First-principles data

[HSE06@PBE] Pb₃F₅I in Cmc2₁, applied [010]–[100] shear of +2.4%: theoretical smallest direct gap = 4.339 eV
[DFT-r2SCAN] ordered Sr₀.₅Ca₀.₅SnO₃ in P4/mmm: theoretical smallest direct gap = 2.406 eV
[DFT-r2SCAN] germanium monoselenide (GeSe) in Fm3̄m, using the SnSe cell parameters: theoretical smallest direct gap = 0.573 eV; vs measured: unstrained GeSe (orthorhombic layered, Pnma): smallest direct gap = 1.21 eV (300 K, photoreflectance)
[DFT-r2SCAN] Sc₂BiAlO₆ in R3: theoretical smallest direct gap = 2.932 eV
[DFT (LDA)] YSc₂Ga₃N₆ in C2: theoretical smallest direct gap = 1.666 eV
[DFT-PBEsol] ordered MgHf₀.₅Zr₀.₅O₃ in P4/mmm: theoretical smallest direct gap = 1.045 eV
[HSE06@PBE] ordered LiTa₀.₅Nb₀.₅O₃ in R3̄, +1% strain applied along the [112̄0] axis: theoretical smallest direct gap = 4.898 eV
[GW (G₀W₀@PBE)] B1 zinc(II) oxide, +1% strain applied along the [110] axis: theoretical smallest direct gap = 3.333 eV; vs measured: unstrained ZnO (P63mc): band gap = 3.4 eV (0 K)
[PBE0@PBE] Ba₄PbSn₅O₁₅ in P4/mmm, applied [100]–[001] shear of +6.75%: theoretical smallest direct gap = 3.597 eV
[DFT-PBE] CdPbSeTe in P3m1: theoretical smallest direct gap = 1.264 eV
[HSE06@PBE] pyrochlore lanthanum stannate: theoretical smallest direct gap = 4.411 eV; vs measured: band gap = 4.5 eV (pyrochlore)
[DFT (LDA)] 2H-Si₀.₅Ge₀.₅, biaxially strained by +1.2% in the (112̄0) plane: theoretical smallest direct gap = 0.396 eV